When PbTe (Fm-3m) is measured, the band gap is 0.19 eV (rock salt, 4 K, earlier experiment). According to HSE06, altaite (PbTe) has a theoretical band gap of 1.15 eV.

According to TPSS, BaSr₂Zr₂SnO₉ (space group Cmmm, orthorhombic) (remark: doubtful: it includes the strain energy of another functional's geometry) has an energy of mixing from Ba3Zr2SnO9 and Sr3Zr2SnO9 in the Cmmm structure of 0.697 meV/atom.

At the PBE level, BeZnO₂ (space group I4̄2d, tetragonal) shows a lattice constant a of 4.300 Å and a lattice constant c of 8.013 Å.

At the r2SCAN level, gallium on the aluminum site (site 1 of 4) in Ti₂NbAl₉ (space group C2/m, monoclinic) (1 in 18) shows a density of states within about 0.4 eV of the Fermi level of 0.332 states/eV per atom.

At the WC level, ordered InP₀.₂As₀.₈ (112̄0) (space group R3m, rhombohedral) (8.6 Å film) shows an electron affinity of 3.93 eV.

According to PBEsol, Na2LiN3O6 (space group Imm2) has a static dielectric constant of 14.7.

At the r2SCAN+rVV10 level, a neutral O vacancy in CdH2O2 (space group P-3m1) (30-atom cell, from the pure elements) shows a formation energy of 3.65 eV.

At the PBE+D3(BJ) level, ordered NbWS₂.₅Se₁.₅ (space group P3m1, trigonal) shows a lattice constant a of 3.269 Å and a lattice constant c of 24.56 Å.

At the PET-OMat-S (machine-learned potential) level, germanium on the gallium site in ordered ScGa₀.₅Al₀.₅O₃ (space group R3, rhombohedral) (1 in 4) shows a substitution energy of 1.37 eV.

According to PBEsol, the (001) surface of Cr2VAs2I2 (space group C2/m) (6.1 Å film) has a net magnetic moment of 1.28 μB per atom.

According to LDA, Fe substituting for Co in CoTe (space group P63/mmc) (6.25% Fe) (remark: doubtful: the average over energy may be far from the value at the Fermi level itself, and can even change the other way) has a density of states within about 0.4 eV of the Fermi level of 0.871 states/eV per atom.

At the SevenNet-0 (machine-learned potential) level, GaAl₅N₃P₃ (space group P1, triclinic) shows a volume of 15.2 Å³ per atom.